Computed values

According to AM05, Al₂Ru (space group I4/mmm) has a theoretical E_g of 0.00 eV. Experiment gives Al2Ru (Fddd) a band gap of 0.3 eV (polycrystal, 95% dense, Arrhenius fit of resistivity above 500 K).
According to revPBE0, Cu₂ZnSiS₄ (CZSiS) (space group Pc) has a theoretical E_g of 3.86 eV. In the lab, Cu2ZnSiS4 (β) shows an optical gap of 3.2 eV (powder, approximate, edge from α/β mixture, diffuse reflectance).